Calculated properties

Si3C (Imm2), -1.5% biaxial strain in the (001) plane; DFT-LDA; mean atomic volume 14.1 A^3/atom
HfTiAg (P4/nmm, tetragonal); GGA-PBEsol; mean atomic volume 18.1 A^3/atom
Pb2Ge3SeTe4 (Imm2, orthorhombic); HISS; mean atomic volume 30.2 A^3/atom
Nb2Mo3 (R-3m), at 4 GPa; TM; mean atomic volume 16.1 A^3/atom
SiP (R-3m), at 3 GPa; DFT-LDA; mean atomic volume 18.3 A^3/atom; vs measured: SiP (Cmc21) at ambient pressure: volume 20.64 Å³/atom (293 K, diffraction)
MgY2 (P4/mmm, tetragonal); r²SCAN; mean atomic volume 29.8 A^3/atom
Be3Zn2O5 (R3m, rhombohedral); GGA-PBEsol; mean atomic volume 8.7 A^3/atom
W2V3 (Fmmm, orthorhombic); r²SCAN+SOC; mean atomic volume 14.4 A^3/atom
L12 PtNi3, -2% biaxial strain in the (110) plane; PET-OMat-S (machine-learned potential); mean atomic volume 11.8 A^3/atom
GeTe2 (P4_12_12, tetragonal); DFT-LDA; mean atomic volume 30.3 A^3/atom
WPdCo (Cmcm, orthorhombic); PET-OMat-S (machine-learned potential); mean atomic volume 13.7 A^3/atom
Ti3Fe6InGa2 (Immm); PET-OMat-S (machine-learned potential); mean atomic volume 13.0 A^3/atom
TiIr (Cmmm, orthorhombic), +1.5% biaxial strain in the (001) plane; optB86b-vdW; mean atomic volume 15.1 A^3/atom; vs measured: unstrained TiIr (P4/mmm): volume 15.21 Å³/atom (diffraction)
ordered PbSe0.8Te0.2 (I4/mmm, tetragonal); PET-MAD-S 1.6 (machine-learned potential); mean atomic volume 30.8 A^3/atom
SrMgAgSn2 (I-4m2, tetragonal), -1.5% uniaxial strain along [001]; r²SCAN+D3(BJ)+SOC; mean atomic volume 25.8 A^3/atom
bcc Nb, -1.5% uniaxial strain along [001]; MEAM (force field); mean atomic volume 17.9 A^3/atom; vs measured: unstrained Nb (Im-3m): volume 17.98 Å³/atom (diffraction)
B4PAsSb2 (Pmm2, orthorhombic), at 6 GPa; GGA-PBEsol; mean atomic volume 14.5 A^3/atom
Co2HfGe2 (I4/mmm, tetragonal); HSE; mean atomic volume 14.1 A^3/atom
ordered NaBa0.5Sr0.5As (P-4m2, tetragonal); PBEsol+D3; mean atomic volume 31.7 A^3/atom
ordered Sc0.5In0.25Al0.25N (C2/m, monoclinic), -1.6% uniaxial strain along [100]; GGA-PBEsol; mean atomic volume 10.7 A^3/atom
δ′-Ti2N (I4_1/amd, tetragonal); SevenNet-0 (machine-learned potential); mean atomic volume 12.7 A^3/atom; vs measured: volume 12.58 Å³/atom (diffraction)
Al3PAs2 (Pmm2, orthorhombic); r²SCAN; mean atomic volume 22.1 A^3/atom
InN (P-6m2, hexagonal); OFR2; mean atomic volume 13.1 A^3/atom; vs measured: InN (P63mc): volume 15.39 Å³/atom (diffraction)
GaAl2As3 (Imm2, orthorhombic); PET-OMat-S (machine-learned potential); mean atomic volume 23.6 A^3/atom
α-Ga4GeO8 (C2/m); GGA-PBEsol; mean atomic volume 10.9 A^3/atom; vs measured: volume 10.84 Å³/atom (diffraction)
Ta3AlC2 (P6_3/mmc, hexagonal), +1.5% uniaxial strain along [0001]; GGA-PBEsol; mean atomic volume 13.2 A^3/atom; vs measured: unstrained Ta3AlC2 (P63/mmc): volume 13.18 Å³/atom (293 K, diffraction)
RbTaF6 (Fm-3m); HSE; mean atomic volume 26.5 A^3/atom
ordered CdS0.4Se0.4Te0.2 (R3m, rhombohedral); HISS; mean atomic volume 28.2 A^3/atom
NbRuIrCu (Pmmm); HSEsol; mean atomic volume 13.7 A^3/atom
V4CrFe (P4/mmm, tetragonal); HSE; mean atomic volume 12.1 A^3/atom
Sr2GeO4 (P2_1/c, monoclinic); r²SCAN; mean atomic volume 14.9 A^3/atom
hafnon (HfSiO4), -2% biaxial strain in the (110) plane; r²SCAN; mean atomic volume 10.6 A^3/atom; vs measured: unstrained HfSiO4 (I41/amd): volume 10.73 Å³/atom (diffraction)